Calculated properties

crystal & space group & case & measured & functional & remark & result \\
\hline
CdCl2-type CoCl2 & R-3m & - & ordered moment 3.1 μB (rhombohedral, for Co, neutron diffraction) & PBE & - & spin contribution to the Co magnetic moment 2.51 μB \\
tellurobismuthite (Bi2Te3) & - & - & smallest direct gap 0.18 eV & HSE06, corrected for spin-orbit coupling & - & theoretical direct band gap 0.09 eV \\
CsCdAuS2 & Cmme & - & - & SCAN & - & E_form -0.89 eV atom⁻¹ \\
MnSn2 & I4/mcm & - & - & RPBE & in its own antiferromagnetic order & net spin moment 0.00 Bohr magnetons per atom \\
CdSb & Pbca & - & - & r2SCAN+D4 & - & isotropic shear modulus 22.0 GPa; E (polycrystalline average) 57.3 GPa; isotropic Poisson ratio ν 0.303; stiffness matrix element C11 72.3 GPa; stiffness matrix element C12 36.3 GPa; stiffness matrix element C13 31.3 GPa \\
rock-salt YSb & Fm-3m & - & bulk modulus 58 GPa & LDA & - & bulk modulus B 70 GPa \\
LiH & Fm-3m & - & formation enthalpy -0.4686 eV/atom (rock-salt, 298 K) & PET-OMATPES (a learned potential that was trained on r2SCAN), at its own relaxed structure and not DFT's & - & E_form -0.49 eV atom⁻¹ \\
MnPd & Pm-3m & - & - & vdW-DF-cx & - & E_form -0.28 eV atom⁻¹ \\
covellite CuS & - & - & CuS (hexagonal covellite, P63/mmc): highest zone-centre phonon 471 cm⁻¹ (film, Raman spectroscopy) & r2SCAN+rVV10 & without LO-TO splitting & highest Γ-point phonon frequency 454 cm-1 \\
epsilon-FeSi & P213 & - & a = 4.49 Å (cubic) & optB86b-vdW & - & lattice parameter along the a axis 4.433 Å \\
NaMgF3 & Pnma & - & a = 5.487, b = 7.666, c = 5.361 Å (diffraction, on the paper's own axes) & optB86b-vdW & - & lattice parameter along the a axis 5.528 Å; lattice constant b 7.692 Å; lattice parameter c 5.367 Å \\
Magnéli phase V5O9 & P-1 & - & a = 5.47 Å (four-circle X-ray diffraction, on the paper's own axes) & PBEsol & - & lattice parameter along the a axis 5.440 Å; lattice constant b 6.976 Å; lattice parameter c 8.300 Å; angle between the b and c axes 69.15 degrees; angle β between lattice vectors a and c 75.27 degrees; angle between the a and b axes 70.69 degrees \\
Ba3NiTa2O9 & P-3m1 & - & static permittivity 23 (perovskite, ceramic, microwave frequency) & revPBE & - & static dielectric constant 37.2 \\
B2 NiGa & Pm-3m & - & formation enthalpy -89.7 kJ/mol (give or take 0.02, by high-temperature direct synthesis calorimetry) & optB88-vdW & - & E_form -0.30 eV atom⁻¹ \\
cubic perovskite KTaO3 & - & - & shear modulus 124 GPa, Young's modulus 316 GPa, Poisson's ratio 0.27, C11 431 GPa (cubic, single crystal, 298 K), C12 103 GPa (cubic, single crystal, 298 K) & PBE0 & - & isotropic shear modulus 137 GPa; E (polycrystalline average) 339 GPa; isotropic Poisson ratio ν 0.235; stiffness matrix element C11 468 GPa; stiffness matrix element C12 85.4 GPa; stiffness matrix element C13 85.4 GPa \\
half-Heusler ZrNiSn & F-43m & on the r2SCAN structure & band gap 0.5 eV (half-Heusler, single crystal, angle-resolved photoemission spectroscopy) & CAM-B3LYP & - & theoretical energy band gap 2.60 eV \\
CsCl-type ScCu & - & - & - & PBEsol & - & E_form -0.27 eV atom⁻¹ \\
LiF & - & - & zone-centre TO phonon 305 cm⁻¹ (rock-salt, far-IR reflectance) & r2SCAN0 & - & ω_TO(Γ) 328 cm-1 \\
rock-salt VO & - & on the r2SCAN+U structure & - & r2SCAN with its own U and V & - & theoretical energy band gap 4.30 eV \\
Gd5Si3 & P6_3/mcm & - & - & LDA & - & net spin moment 4.55 Bohr magnetons per atom \\
orthorhombic CsPbBr3 & Pnma & - & static permittivity 20.5 (MHz dielectric measurement) & PBE+D3 & - & static dielectric constant 18.5 \\
Eu & Im-3m & - & - & optB88-vdW & - & average volume per atom 39.2 Å3/atom \\
α-Bi2O3 & - & - & a = 5.849, b = 8.164, c = 7.504 Å (alpha, monoclinic, 300 K, synchrotron powder XRD, on the paper's own axes) & HSE06 & - & lattice parameter along the a axis 5.840 Å; lattice constant b 8.412 Å; lattice parameter c 7.555 Å; angle β between lattice vectors a and c 113.17 degrees \\
FeSO4 & Pnma & - & FeSO4 (orthorhombic, Cmcm): ordered moment 4.1 μB (for Fe, 4.2 K) & optB88-vdW & - & spin contribution to the Fe magnetic moment 3.31 μB \\